Simulation summary

| crystal | symmetry | system | method | average volume per atom [Å³/atom] | observed |
|---|---|---|---|---|---|
| TaMoGe2Si2 | Amm2, #38 | - | mBEEF | 14.5 | - |
| MgAlGaSnAs4 | I-4 | - | DFT (r2SCAN) | 25.1 | - |
| CdTe | P3m1, #156 | - | DFT (PBEsol) | 34.2 | CdTe (F-43m): volume 34.01 Å³/atom (diffraction) |
| RaAlInTe4 | I222, #23 | +1.2% axial strain in the [100] direction | PET-MAD-S 1.6 (machine-learned potential) | 39.5 | - |
| half-Heusler HfRhAs | - | - | DFT (r2SCAN) | 18.3 | - |
| MoSi2-type Zr2Pd | - | - | OFR2 | 19.6 | volume 19.87 Å³/atom (diffraction) |
| CoGa2 | P4/mmm, #123 | (110) biaxial strain, ε = +1% | MACE-MPA-0 (machine-learned potential) | 14.9 | - |
| AlLaZnIn2 | I4mm | - | DFT (r2SCAN) | 23.3 | - |